DFT results

According to HSE06 hybrid DFT, a Br-on-Se substitution (Br$_{Se}$) (site 1 of 7) in a sheet of In$_2$Ga$_6$Se$_7$S (1-in-14 replacement) has a calculated gap between filled and empty levels of 0.000 eV.
According to DFT-LDA, a (0001)-oriented surface of trigonal Na$_3$InCl$_6$ [P-31c] (thickness t = 12.4 Å) has an electron affinity of 4.9 eV.
According to WC, H substituting for O (site 1 of 2) in CdBi2PbO6 [R3] (1 in 24) (remark: doubtful: it includes the strain energy of another functional's geometry) has a substitution energy of 2.9 eV.
At the DFT (PBEsol) level, IrPtPd2Ge4 [Pm] shows a longitudinal speed of sound in a polycrystal of 4.653 km/s, a transverse speed of sound in a polycrystal of 2.368 km/s and an elastic Debye temperature of 315.2 K.
At the rev-vdW-DF2 level, Ti$_6$Al$_2$C [Fm-3m] shows a density of states within about 0.4 eV of the Fermi level of 1.074 states/eV per atom, a spin polarisation near the Fermi level of -4.36 % and a largest spin moment on one atom of 0.247 μB.
According to revTPSS, Ca$_3$MgLa$_2$Pt$_4$ [C222] (remark: doubtful: it includes the strain energy of another functional's geometry) has a formation energy of -0.6 eV per atom.
According to r2SCAN meta-GGA, Te substituting for S (next to 3 Sn) in a sheet of TaSn2S4Se2 (1 in 12) has a density of states within about 0.4 eV of the Fermi level of 0.243 states/eV per atom.
According to EAM (force field), Ti5TaCo4 [P4/mmm] has a volume of 15 Å³ per atom.
According to r2SCAN meta-GGA, a neutral missing C atom (V$_{C}$) in Sc$_4$CNSe$_2$ [P2/m] (pure-element reservoirs, 32-atom supercell) has a formation energy of 2.5 eV.
According to HSE06 hybrid DFT, a Ca-on-Lu substitution (Ca$_{Lu}$) in LuO$_2$ [C2/m] (1-in-8 replacement) (remark: doubtful: it includes the strain energy of another functional's geometry) has a substitution energy of 4.4 eV.
At the PET-MAD-S 1.6 (machine-learned potential) level, Y$_5$ScIn$_2$N$_2$ [I4/mmm] shows a bulk modulus of 84 GPa.
At the DFT (PBEsol) level, a (010)-oriented surface of Y$_2$NiGe [P2$_1$/m] (thickness t = 6.1 Å) shows a work function of 3.4 eV.
According to r2SCAN meta-GGA, a P-on-O substitution (P$_{O}$) in corundum-type V$_2$O$_3$ [R-3c] (1-in-24 replacement) (remark: doubtful) has a largest spin moment on one atom of 1.598 μB.
At the HISS level, the (001) surface of Ni3Ge4 [C2/m] (4.7 Å film) shows a density of states within about 0.2 eV of the Fermi level of 0.468 states/eV per atom.
At the vdW-DF3-opt1 level, a (100) film of MgRh2Zn2 (about 14 Å thick (on the ordered crystal's own axes), with In for the outermost Zn) shows a work function of 4.3 eV.
According to r²SCAN+D3(BJ), a Ga-on-In substitution (Ga$_{In}$) (site 1 of 4) in In$_2$AlAs$_3$ [P1] (1-in-12 replacement) (remark: doubtful: it includes the strain energy of another functional's geometry) has a substitution energy of -0.2 eV.
At the vdW-DF2 level, Ca$_2$Rh$_2$SnSiN$_2$ [P2$_1$/m] shows a density of states within about 0.4 eV of the Fermi level of 0.248 states/eV per atom.
According to rMS-RPBEl, a Bi-on-Te substitution (Bi$_{Te}$) (site 2 of 4) in Ge$_7$SSe$_2$Te$_4$ [Cm] (1-in-12 replacement) (remark: doubtful: it includes the strain energy of another functional's geometry) has a substitution energy of 1.3 eV.
According to r2SCAN meta-GGA, a Fe-on-Mn substitution (Fe$_{Mn}$) (next to 1 Ag, 5 Mn and 8 Pd) in Mn$_4$Pd$_5$Ag [P4/mmm] (dopant: Fe, 25%) (remark: not the ground state) has a lattice constant a of 2.956 Å, a lattice constant c of 17.22 Å, a mean distance from the doped site to its 14 nearest neighbours of 2.823 Å and a change in volume per atom of -1.333 %.
According to r²SCAN+rVV10, neutral Al on the Cu site (Al$_{Cu}$) in CrCuAl [P4/nmm] (simulation box of 24 atoms) has a density of states within about 0.4 eV of the Fermi level of 0.443 states/eV per atom.
At the r2SCAN meta-GGA level, the (110) surface of MnP-type PdGe [Pnma] (9.1 Å film) shows a calculated band gap of 0.0 eV.
At the r2SCAN meta-GGA level, MgPd$_3$Cu$_2$ [P-3m1] shows a density of states within about 0.2 eV of the Fermi level of 0.202 states/eV per atom.
According to r²SCAN+rVV10, Co substituting for Fe in FeSb4 [C2] (1 in 6) has a substitution energy of -0.3 eV.
At the r2SCAN meta-GGA level, YB$_2$C$_2$ [P4/mbm] shows a lattice constant a of 5.337 Å and a lattice constant c of 3.584 Å. Experimentally, it has a = 5.351, c = 3.561 Å (powder X-ray diffraction).